ZrS2 (zirconium disulphide) (space group R-3m), sheet, 5-layer-thick film by MS2 → theoretical band gap E_g 1.34 eV [experimental value: bulk ZrS2 (P-3m1): band gap = 1.78 eV (single crystal, optical absorption)]
InSiTe3 (space group P-31m) by PBEsol+D3(BJ) → theoretical band gap E_g 0.46 eV
ZrTiTe4 (space group C2/m), sheet, 2-layer-thick film by rev-vdW-DF2 → theoretical band gap E_g 0.00 eV
FeRh4Si2(10-11) (space group R-3m), thickness t = 3.5 Å by hybrid DFT (HSE06) → theoretical band gap E_g 0.00 eV
ScPb2BiO6(010) (space group P21/c), thickness t = 8.8 Å by hybrid DFT (HSE06) → theoretical band gap E_g 2.36 eV
Ge5As (space group C2/m) by hybrid DFT (HSE06) → theoretical band gap E_g 0.00 eV
InGa2Te4 (space group I-42m), (101) surface, 16.3 Å film by r2SCAN+SOC → theoretical band gap E_g 0.00 eV
V4SnC2Se (space group P-6m2), (11-20) surface, 7.7 Å film by hybrid DFT (HSE06) → theoretical band gap E_g 0.00 eV
UAg2Tl2Se4 (space group C2/m) by DFT (r2SCAN) → theoretical band gap E_g 0.00 eV
FeRhPd(110) (space group P4/nmm), thickness t = 3.8 Å by hybrid DFT (HSE06) → theoretical band gap E_g 0.00 eV
Ti4ZnGeC2 (space group P-6m2) by hybrid DFT (HSE06) → theoretical band gap E_g 0.00 eV
Ca2Pd6Sb3 (space group P-62m), (10-10) surface, 19.7 Å film by r2SCAN+rVV10+SOC → theoretical band gap E_g 0.00 eV
NbS2 (space group R3m), sheet, 1 layer by rVV10 → theoretical band gap E_g 0.00 eV [experimental value: bulk NbS2 (P63/mmc): band gap = 0 eV (a metal, no gap)]
CaMgPt2Al2(10-10) (space group P-3m1), thickness t = 3.8 Å by DFT (LDA) → theoretical band gap E_g 0.00 eV
Hf5CN4(110) (space group C2/m), thickness t = 12.1 Å by DFT (LDA) → theoretical band gap E_g 0.00 eV
Ag2AlTe3(010) (space group Cc), thickness t = 6.6 Å by DFT-PBEsol → theoretical band gap E_g 0.00 eV
Y3ScRh4Te4 (space group P-43m) by hybrid DFT (HSE06) → theoretical band gap E_g 0.99 eV
Nb2CoNi3 (space group P63/mmc), (10-10) surface, 8.2 Å film by hybrid DFT (HSE06) → theoretical band gap E_g 0.00 eV
KLiCu2Br4(001) (space group I222), thickness t = 4.2 Å by DFT-PBEsol → theoretical band gap E_g 2.81 eV
Sc4PdIn3, (110) film, roughly 9 angstroms thick, using the ordered phase's crystallographic axes by DFT (r2SCAN) → theoretical band gap E_g 0.00 eV
Cu2InAlTe4(100) (space group I-4), thickness t = 9.1 Å by HISS+SOC → theoretical band gap E_g 1.85 eV
Zn5S2SeTe2(100) (space group I-4m2), thickness t = 4.0 Å by HISS → theoretical band gap E_g 2.97 eV
SrCa3Pd2Ni2As8 (space group Cm) by DFT (LDA) → theoretical band gap E_g 0.00 eV
Ga3Al2N2P3(010) (space group Cm), thickness t = 5.3 Å by HISS → theoretical band gap E_g 1.81 eV
BaGa2Ge2 (space group I4/mmm) by HSE12s → theoretical band gap E_g 0.00 eV
Ag3CuAl2(110) (space group P4mm), thickness t = 8.6 Å by hybrid DFT (HSE06) → theoretical band gap E_g 0.00 eV
MoGeSi(110) (space group P4/mmm), thickness t = 9.2 Å by DFT (LDA) → theoretical band gap E_g 0.00 eV
CdZn4Se4Te(11-20) (space group R3m), thickness t = 6.1 Å by hybrid DFT (HSE06) → theoretical band gap E_g 2.63 eV
Ba2MgAu6Al(11-20) (space group R-3m), thickness t = 10.3 Å by EV93 → theoretical band gap E_g 0.00 eV
IrIn2 (space group Fm-3m) by r2SCAN+D3(BJ)-ATM+SOC → theoretical band gap E_g 0.00 eV
PdNi5(10-10) (space group P-62m), thickness t = 7.5 Å by DFT-PBEsol → theoretical band gap E_g 0.00 eV
SrPdZnSn2(100) (space group P4/nmm), thickness t = 9.1 Å by rev-vdW-DF2 → theoretical band gap E_g 0.00 eV